DFT results

Crystal, Space group, Case, Theory, Remark, Result, measured
cubic Ga3Y, Pm-3m, -, DFT (LDA), -, V/N 18 Å3/atom, -
cubic elemental iron (Fe), Fm-3m, -, LAK, doubtful, V/N 10 Å3/atom, Fe (Im-3m): volume = 11.73 Å³/atom (diffraction)
trigonal ordered Sc0.5Al0.5N, P3m1, "(0001) biaxial strain, ε = -3%", DFT-PBE, without LO-TO splitting, maximum zone-center phonon frequency (no LO-TO splitting) 683 cm⁻¹, -
orthorhombic BiAuCl4, Cmmm, external pressure of 3 GPa, SevenNet-0+D3(BJ) (machine-learned potential), -, V/N 27 Å3/atom, -
IrNiSi2, Pmm2, -, DFT-PBEsol, -, V/N 12 Å3/atom, -
trigonal Mo3TiN4, P-3m1, "(0001) biaxial strain, ε = +1%", DFT (LDA), -, lattice strain perpendicular to the (0001) planes -0.532 %, -
cobalt dichloride (CoCl2), -, "atomically thin sheet, +2.4% equibiaxial in-plane strain", DFT-r2SCAN, -, total magnetic moment per atom 1.0 μB per atom, -
C, -, "sheet, +0.8% biaxial strain in its plane", DFT-PBEsol, -, lowest optical phonon frequency at Γ (imaginary shown as negative) 879.3 cm⁻¹, -